Calculated properties

formula  symmetry  case  theory  remark  result  expt.
ZrGeTe$_4$  Cmc2$_1$, orthorhombic  (110) face, 11.6 Å thick film  DFT (r2SCAN)  -  ionization potential (IP) 4.9 eV  -
Ca$_3$S$_2$Se  P-6m2, hexagonal  (11-20) face, 8.0 Å thick film  r²SCAN+rVV10  -  ionization potential (IP) 4.9 eV  -
sodium silver chloride (Na$_3$Ag$_2$Cl$_5$)  Immm, orthorhombic  (010) face, 11.0 Å thick film  PBE0+D3(BJ)  -  computed band-gap energy 4.4 eV  -
Y$_2$Sc$_2$AlIn$_3$N$_8$  P2, monoclinic  -  DFT (PBE)  -  average distance between Sc and its 6 nearest neighbours 2.287 Å; average distance between Al and its 6 nearest neighbours 2.217 Å  -
α-quartz SiO$_2$  P3$_2$21, trigonal  (0001) face, 9.1 Å thick film  PBE0@PBE  -  computed E$_g$ (direct) 6.473 eV  bulk SiO2 (P42/mnm): optical gap 8.75 eV (single crystal, 290 K, optical absorption threshold)
Th-Al compound Th$_2$Al  I4/mcm, tetragonal  (101) face, 4.5 Å thick film  DFT (r2SCAN)  -  DOS near E$_F$ (about ±0.2 eV) 1.507 states/eV per atom  -
Ag-Cu-Ni-Sn compound AgCuNiSn  Pmn2$_1$, orthorhombic  (100) face, 4.5 Å thick film  DFT (PBE)  -  electron work function 4.3 eV  -
tantalum oxide (Ta$_2$O$_5$)  C2/m, monoclinic  (001) face, 6.9 Å thick film  DFT-LDA  -  conduction band minimum below the vacuum level 4.2 eV  Ta2O5 (phase not stated): electron affinity 3.3 eV
cobalt nickel phosphide (Co$_2$Ni$_4$P$_3$)  Amm2, orthorhombic  -  PET-OMat-S (machine-learned potential)  -  formation energy per atom -0.5 eV/atom  -
YInSc2N4  Pmm2  -  DFT (PBE)  -  atomic volume 13 A^3/atom  -
rutile (TiO$_2$)  -  (110) face, 12.9 Å thick film  DFT (PBEsol)  -  conduction band minimum below the vacuum level 5.2 eV  TiO2 (rutile, P42/mnm): electron affinity 3.9 eV (approximate)
tantalum niobium nitride (Ta$_2$NbN$_5$)  Cmc2$_1$, orthorhombic  -  DFT (PBEsol)  -  Ta$_3$N$_5$–Nb$_3$N$_5$ mixing energy (Cmcm endmembers as reference) -0.702 meV per atom; hole effective mass (harmonic mean over directions) 0.547 m_e  -
strontium telluride (SrTe)  -  thin (001)-oriented layer, t ≈ 13 Å, outermost Sr atoms replaced with Ca  HSE06@PBE  -  computed band-gap energy 2.7 eV  -
CdCl2  P-4m2  sheet, 1 layer  DFT-LDA  doubtful  hole effective mass (harmonic mean over directions) 1.443 m_e  -
WSiC$_2$  P6$_3$mc, hexagonal  -  DFT-LDA  -  cell parameter a 3.068 Å; length of lattice vector c 11.11 Å  -
Ga$_4$Al$_2$SbAs$_5$  P3m1, trigonal  beryllium atom occupying an aluminum lattice site (site 2 of 2), Be doping level: 25%  DFT-LDA  -  computed HOMO-LUMO gap 0.000 eV  -